Simulation summary

[hybrid DFT (HSE06)] sodium indate (R-3m): computed smallest valence-to-conduction band separation at the same k-point = 3.67 eV [experimental value: band gap = 3.9 eV (rhombohedral delafossite, powder, diffuse reflectance spectroscopy)]
[optB88-vdW] B3CsGeO7 (Pna21): computed smallest valence-to-conduction band separation at the same k-point = 4.65 eV [experimental value: band gap = 5.76 eV]